First-principles data

Task: estimate the PET-OMat-S (machine-learned potential) result for delafossite CuInO2 (space group R-3m) (-1% biaxial strain in the (0001) plane).
Answer: volume 14.0 Å³ per atom
In the lab, unstrained CuInO2 (R-3m) shows a volume of 13.60 Å³/atom (diffraction).

Q: What does PBEsol give for Ge1 Mg2 O6 Ti1 (space group R3, no. 146) (-1.6% uniaxial strain along [0001])?
A: The lattice constant a is 5.032 Å, the lattice constant c is 13.54 Å, the density is 4.446 g/cm³, the mean distance to the nearest neighbour is 1.901 Å, the shortest distance from Ge to its first shell of neighbours is 1.852 Å and the longest distance from Ge to its first shell of neighbours is 1.988 Å.

Q: What does PET-OMat-S (machine-learned potential) give for Cu3Au-type HfRh<sub>3</sub> (at 15 GPa) (remark: without LO-TO splitting)?
A: The top optical phonon is 234 cm⁻¹.

Q: What does rev-vdW-DF2 give for β-tin Ge (space group I4<sub>1</sub>/amd, no. 141)?
A: The lowest optical phonon at the zone centre (negative if imaginary) is 66.33 cm⁻¹.

Task: estimate the PBEsol result for ZrO2 (space group P42/nmc) (+0.75% uniaxial strain along [110]).
Answer: mean transverse strain -0.148 %

Q: What does PET-MAD-S 1.6 (machine-learned potential) give for fluorite-type CoSi<sub>2</sub> (-3% uniaxial strain along [111]) (remark: without LO-TO splitting)?
A: The top optical phonon is 333 cm⁻¹.

Task: estimate the PBEsol result for Hf3NbFe8 (space group P3m1).
Answer: net moment 1.07 μB per atom

Q: What does PET-OMat-S+D3(BJ) (machine-learned potential) give for Ga1 In3 Se4 (space group P3m1, no. 156) (+1.2% uniaxial strain along [1-100])?
A: The volume is 28.4 Å³ per atom.

Q: What does r2SCAN give for Ge1 Si1 Ti2 (space group C2/m, no. 12) (-1% biaxial strain in the (001) plane)?
A: The theoretical band gap is 0.00 eV.

Task: estimate the PBE+D3(BJ) result for Bi2 Sb2 Se1 Te5 (space group R3m, no. 160) (-1.5% biaxial strain in the (0001) plane) (remark: doubtful: the gap is so narrow that the bands may be crossed or inverted).
Answer: theoretical smallest direct gap 0.115 eV

Task: estimate the revPBE result for WReO6 (space group P4/mmm).
Answer: energy of formation -1.89 eV per atom

Task: estimate the MACE-MPA-0+D3(BJ) (machine-learned potential) result for Co1 Ir1 Si2 (space group P2<sub>1</sub>, no. 4) (+3.6% biaxial strain in the (001) plane, other dimensions held).
Answer: energy relative to the unstrained cell 55.07 meV/atom and mean in-plane stress, positive in tension 18.13 GPa

Q: What does LDA give for Cr1 Cu1 S2 (space group R3m, no. 160) (+1% biaxial strain in the (0001) plane)?
A: The net moment is 0.75 μB per atom.

Task: estimate the GW (G₀W₀@PBE) result for rock-salt RbBr.
Answer: theoretical smallest direct gap 6.750 eV
In the lab, it shows a band gap of 7.2 eV.

Task: estimate the TPSS result for Ga1 In1 P1 Sb1 (space group R3m, no. 160).
Answer: density of states within about 0.2 eV of the Fermi level 0.143 states/eV per atom

Q: What does PBEsol give for Pt1 Si8 Ti6 Zr1 (space group Pm, no. 6)?
A: The volume is 14.9 Å³ per atom.

Q: What does PBE give for In2AlSb3 (space group P3m1) (remark: without LO-TO splitting)?
A: The top optical phonon is 300 cm⁻¹.

Task: estimate the LDA result for Mo4 S1 Se7 (space group Pm, no. 6) (-1.5% biaxial strain in the (001) plane).
Answer: hole mass (harmonic mean over directions) 1.035 m_e

Task: estimate the PBE result for paraelectric LiNbO<sub>3</sub> (space group R-3c, no. 167) (at 8 GPa).
Answer: volume 10.5 Å³ per atom
Experiment gives LiNbO3 (R-3c) at ambient pressure a volume of 10.29 Å³/atom (diffraction).

Task: estimate the PBE result for TaSe4 (space group P4/mcc).
Answer: density 7.110 g/cm³, mean distance to the nearest neighbour 2.610 Å, lattice constant a 5.995 Å, lattice constant c 6.457 Å and mean distance from the Se site to its 5 nearest neighbours 2.808 Å

Q: What does SevenNet-0+D3(BJ) (machine-learned potential) give for Cd2 Mg2 Te7 Zn3 (space group R3m, no. 160)?
A: The shear modulus (Hill average) is 11.75 GPa, the Young's modulus (Hill average) is 32.33 GPa, the elastic constant C11 is 62.48 GPa, the elastic constant C12 is 35.19 GPa, the elastic constant C13 is 31.95 GPa and the elastic constant C33 is 66.19 GPa.

Task: estimate the PBE+D3(BJ) result for Bi2 P1 Se3 (space group P3m1, no. 156).
Answer: density 7.388 g/cm³, mean distance to the nearest neighbour 2.803 Å, lattice constant a 4.025 Å, lattice constant c 21.98 Å and mean distance from the P site to its first shell of neighbours 2.709 Å

Q: What does PBEsol give for C1 N3 Nb2 V2 (space group Imm2, no. 44) (-1.5% uniaxial strain along [001])?
A: The theoretical band gap is 0.00 eV.

Task: estimate the PET-MAD-S 1.6+D3(BJ) (machine-learned potential) result for Cd2 Se1 Te1 (space group R3m, no. 160).
Answer: energy of formation -0.62 eV per atom